Simulation summary

According to PET-OMat-S (machine-learned potential), trigonal ordered MgSn₀.₇₅Si₀.₂₅N₂ (P3m1, #156) has a volume of 13.5 Å³ per atom.

According to DFT (PBEsol), ZrPdTe2S2 (P2/m) has a volume of 22.1 Å³ per atom.

At the AM05 level, tetragonal ordered In₀.₅Ga₀.₂₅Al₀.₂₅Sb (P-42m, #111) shows a volume of 32.3 Å³ per atom.

According to DFT (PBE), monoclinic sodium carbonate has a volume of 12.0 Å³ per atom. When Na2CO3 (C2/m) is measured, the volume is 11.56 Å³/atom (295 K, diffraction).